Simulation summary

tetragonal CGeSi2 (P-4m2), ε_biax = +2% in the (001) plane
functional: PBE
density of states within about 0.2 eV of the Fermi level: 0.140 states/eV per atom
energy relative to the unstrained cell: 5.396 meV/atom
mean in-plane stress, positive in tension: 3.031 GPa

rhombohedral In3O6Y (R3)
functional: PBE
energy of formation: -2.0 eV/atom

trigonal AlGaN2 (P3m1), ε_biax = +1.5% in the (11-20) plane
functional: PBE
hole mass (harmonic mean over directions): 0.571 m_e
energy relative to the unstrained cell: 5.837 meV/atom
mean in-plane stress, positive in tension: 5.636 GPa

trigonal Al4As4BiIn2P (P3m1), at p = 3 GPa
functional: SevenNet-l3i5 (machine-learned potential)
volume: 25 Å³/atom

tetragonal Al2CoCu (P4mm)
functional: PBEsol
density of states within about 0.2 eV of the Fermi level: 0.420 states/eV per atom
mean Fermi velocity: 4.571 10⁵ m/s
spin polarisation near the Fermi level: -2.50 %
largest spin moment on one atom: 0.665 μB

HfGeO4 (P-4m2)
functional: SevenNet-l3i5 (machine-learned potential)
volume: 11 Å³/atom
experimental value: HfGeO4 (I41/a): volume = 10.34 Å³/atom (diffraction)

S (P3121)
functional: PBE
remark: doubtful
volume: 32 Å³/atom
experimental value: S (Fddd): volume = 25.52 Å³/atom (diffraction)

IrSe2 (P-3m1), +2.4% biaxial strain in the (0001) plane, other dimensions held
functional: rev-vdW-DF2
density of states at the Fermi level: 0.691 states/eV per atom
mean Fermi velocity: 3.699 10⁵ m/s
energy relative to the unstrained cell: 15.62 meV/atom
mean in-plane stress, positive in tension: 4.823 GPa

hexagonal LaSi2Zn3 (P6/mmm), input structure in space group P63/m
functional: rev-vdW-DF2
remark: doubtful: it includes the strain energy of another functional's geometry
energy relative to the P6/mmm structure: 4.42 meV/atom

orthorhombic zirconium germanate (ZrGeO4) (Cmmm)
functional: PBE
hole mass (harmonic mean over directions): 1.769 m_e

macedonite (lead titanate)
functional: TPSS
volume: 12 Å³/atom
experimental value: volume = 12.66 Å³/atom (90 K, diffraction)

Hf2NSe (Pmm2)
functional: LDA
energy of formation: -1.4 eV/atom

tetragonal O5TiW (I4mm), at p = 6 GPa
functional: PET-OMAD-S (machine-learned potential)
volume: 17 Å³/atom

omega-hafnium
functional: PBEsol
volume: 21 Å³/atom
experimental value: Hf (P63/mmc): volume = 22.35 Å³/atom (diffraction)

CaCu5-type LaNi5 (P6/mmm), +0.5% biaxial strain in the (0001) plane
functional: LDA
calculated band gap: 0.0 eV
experimental value: unstrained LaNi5 (P6/mmm): band gap = 0 eV (a metal, no gap)

YNbO4 (Cmmm)
functional: r2SCAN
mean electron mass: 0.90 m_e